[DFT-HSE06] LiCaBi (Pnma): calculated E_gap = 1.0 eV
[AMSET without the carriers' screening of phonons (r²SCAN's bands fitted to HSE06's, with spin-orbit coupling)] Na2ZnS2 (Ibam): polar optical phonon (POP) fraction of intrinsic electron scattering at 600 K = 99 %, ratio of the maximum n-type power factor along the best axis to the worst-axis power factor at the same carrier concentration (AMSET, 600 K) = 1.1, maximum n-type power factor along the best axis at 600 K (AMSET) = 1.9 μW/(cm K²), electrical conductivity at an electron concentration of 10¹⁹ cm⁻³ and 600 K (AMSET) = 28 S/cm, μn from AMSET at 600 K and 10¹⁹ electrons/cm³ = 17 cm2/V·s
[DFT-HSE06] La2CrO6 (C2/c): calculated minimum vertical gap between the valence and conduction bands = 3.30 eV [experiment: band gap 2.39 eV (powder, diffuse reflectance absorption edge)]
[r²SCAN+U] CuPO3F (P21/c): highest magnetic moment on any atom = 0.74 μB, volume magnetization μ0M = 0.00 T, energy of the lowest non-ferromagnetic order relative to the ferromagnetic state = -12 meV per magnetic atom